According to DFT-PBE, SmFe2SiC (space group Cmcm) has an enthalpy of formation of -0.47 eV/atom.

At the MACE-MPA-0 (machine-learned potential) level, Cd8 S4 Se3 Te1 (space group P3m1, #156) shows a frequency of the lowest Γ-point optical mode (negative values denote imaginary frequencies) of 16.63 cm⁻¹.

At the PET-OMat-S (machine-learned potential) level, Ge1 Ir3 Si2 Ti3 (space group P-62m, #189) shows a bulk modulus K of 200 GPa.

According to DFT-PBEsol, HfTa4C5 (space group R-3m) (+0.5% biaxial strain in the (0001) plane) has a cell volume per atom of 11.2 Å3/atom.

At the DFT (LDA) level, Mo1 Sn1 Te4 (space group P-6m2, #187) shows an enthalpy of formation of -0.05 eV/atom.

At the DFT (LDA) level, hcp Re (space group P63/mmc, #194) (remark: doubtful) shows a Fermi velocity averaged over the Fermi surface of 5.081 10⁵ m/s.

According to DFT-r2SCAN, MgZn3O4 (space group P3m1) (remark: without LO-TO splitting) has an ω_max(Γ) of 604 cm⁻¹.

According to DFT-PBEsol, Ge3 Nb1 Se8 (space group Pm-3m, #221) (under 4.5 GPa) has a cell volume per atom of 20.7 Å3/atom.

According to DFT (LDA), S2 Se8 Sn4 W1 (space group P3m1, #156) has a density of states within about 0.4 eV of the Fermi energy of 0.268 states/eV per atom.

As measured, Al1 Sb1 (F-43m) has a volume of 28.86 Å³/atom (diffraction). At the RPBE level, Al1 Sb1 shows a cell volume per atom of 30.8 Å3/atom.

At the PET-OMAD-S (machine-learned potential) level, W3ZrGeSi7 (space group I4mm) shows a frequency of the lowest Γ-point optical mode (negative values denote imaginary frequencies) of 126.7 cm⁻¹.

At the HSE06@PBE level, a two-dimensional crystal of S1 Se1 Sn1 (uniaxial ε = -2.4% along the shortest lattice translation) (remark: doubtful) shows an E_vac − E_CBM of 5.20 eV.